{"compound": "NiWO4", "space_group": "P2/c", "method": "sX-LDA", "remark": "not the ground state", "calculated widest gap near the Fermi level [eV]": 4.123, "calculated gap between filled and empty levels [eV]": 4.123, "largest spin moment on one atom [μB]": 1.820, "expt.": "band gap 3.0 eV (monoclinic wolframite, powder, 300 K, optical absorption), ordered moment 2.25 μB (single crystal, for Ni, single-crystal neutron diffraction)"}
{"compound": "BaPd4SnP2", "space_group": "P4/mmm", "system": "neutral Pd-on-Sn antisite, 32-atom cell", "method": "r2SCAN meta-GGA", "mean outward shift of the defect site's first shell of neighbours [Å]": -0.021, "largest shift of a host atom [Å]": 0.048}
{"compound": "BaRh2GaAs", "space_group": "I4mm", "system": "Hg on the Ga site (HgGa), 1/5 substitution", "method": "MS0", "density of states within about 0.4 eV of the Fermi level [states/eV per atom]": 0.297}
{"compound": "Ti2Ru4Ni2AlSi3", "space_group": "I4mm", "method": "BEEF-vdW", "remark": "doubtful: it includes the strain energy of another functional's geometry", "energy of formation [eV per atom]": -0.60}
{"compound": "AgIn4", "space_group": "I4/m", "system": "(0 0 1) facet, film thickness 4.9 Å", "method": "N12", "remark": "doubtful", "work function [eV]": 3.82}
{"compound": "MnIr3Al2", "space_group": "P-3m1", "system": "(10-10) facet, film thickness 14.7 Å", "method": "GGA-PBEsol", "work function [eV]": 4.81}
{"compound": "Tl3SeF", "space_group": "P21/m", "system": "(0 1 0) facet, film thickness 8.5 Å", "method": "r2SCAN meta-GGA", "electron affinity [eV]": 2.55}
{"compound": "RbAmO2F2", "space_group": "R-3m", "system": "(11-20) facet, film thickness 4.2 Å", "method": "HSE12s", "ionization potential [eV]": 6.62}
{"compound": "NaBGeO4", "space_group": "I-4", "method": "HSE06 hybrid DFT", "calculated smallest direct gap [eV]": 6.857, "hole mass (harmonic mean over directions) [m_e]": 2.329}
{"compound": "PdCu2Au4", "space_group": "P4/mmm", "method": "optPBE-vdW", "remark": "doubtful: it includes the strain energy of another functional's geometry", "energy of mixing from PdAu6 and PdCu6 in the P4/mmm structure [meV/atom]": -54.41}
{"compound": "SnGe5", "space_group": "Cm", "system": "As on the Sn site (AsSn), 1/6 substitution", "method": "r2SCAN meta-GGA", "lattice constant a [Å]": 7.108, "lattice constant b [Å]": 12.34, "lattice constant c [Å]": 6.720, "mean distance from the doped site to its 4 nearest neighbours [Å]": 2.553, "change in volume per atom [%]": -0.350}
{"compound": "Fe4CoSi", "space_group": "P4/mmm", "system": "(1 1 0) facet, film thickness 7.9 Å", "method": "GGA-PBEsol", "density of states within about 0.2 eV of the Fermi level [states/eV per atom]": 0.774, "spin polarisation near the Fermi level [%]": -26.76, "largest spin moment on one atom [μB]": 2.798}
{"compound": "SrGaAlSe4", "space_group": "P4/nbm", "system": "(100) surface, 11.5 Å film", "method": "r²SCAN+D3(BJ)-ATM", "electron affinity [eV]": 3.72}
{"compound": "GeBiTe3", "space_group": "P-31m", "system": "sheet, 2 layers", "method": "HSE06+D3(BJ)", "calculated band gap [eV]": 1.24}
{"compound": "Ga2PBi", "space_group": "I-42d", "system": "(110) surface, 4.2 Å film", "method": "MGGAC", "electron affinity [eV]": 3.50}
{"compound": "PbCdSn2Se4", "space_group": "P2/m", "system": "I substituting for Se (next to 1 Cd, 2 Pb and 3 Sn), 1 in 16", "method": "r²SCAN+SOC", "remark": "doubtful: it includes the strain energy of another functional's geometry", "substitution energy [eV]": 0.63}
{"compound": "ScHfAl4", "space_group": "F-43m", "method": "r2SCAN meta-GGA", "lattice constant a [Å]": 7.484}
{"compound": "NiSn2", "space_group": "Pnma", "system": "(0 1 0) facet, film thickness 8.0 Å", "method": "r²SCAN+rVV10", "work function [eV]": 4.53}
{"compound": "InAl6P4As3", "space_group": "R3m", "system": "neutral H interstitial defect (H_i), pure-element reservoirs, 42-atom supercell", "method": "MACE-MPA-0 (machine-learned potential)", "defect formation energy [eV]": 0.94}
{"compound": "Sc3Pd12Sb", "space_group": "P4/mmm", "system": "neutral Sb-on-Pd antisite (site 2 of 5), 32-atom cell, from the pure elements", "method": "r²SCAN+D3(BJ)-ATM+SOC", "remark": "doubtful: it includes the strain energy of another functional's geometry", "defect formation energy [eV]": 2.07}
{"compound": "trinickel silicide", "space_group": "Pm-3m", "system": "Mn on the Si site (MnSi), 1/8 substitution", "method": "HSE06 hybrid DFT", "density of states within about 0.4 eV of the Fermi level [states/eV per atom]": 0.218, "spin polarisation near the Fermi level [%]": 36.35, "net spin moment of the cell [μB]": 11.15, "largest spin moment on one atom [μB]": 3.982}
{"compound": "Mg5In6Al", "space_group": "Immm", "method": "r²SCAN+rVV10", "density of states within about 0.4 eV of the Fermi level [states/eV per atom]": 0.374}
{"compound": "Mg4Y5Ag", "space_group": "P4/mmm", "system": "Hf on the Y site (HfY) (site 3 of 3), 1/20 substitution", "method": "HSE06 hybrid DFT", "remark": "doubtful: it includes the strain energy of another functional's geometry", "substitution energy [eV]": 1.26}
{"compound": "Sc6Si2C", "space_group": "Fm-3m", "system": "(1 1 1) facet, film thickness 10.0 Å", "method": "r2SCAN meta-GGA", "density of states within about 0.2 eV of the Fermi level [states/eV per atom]": 1.034}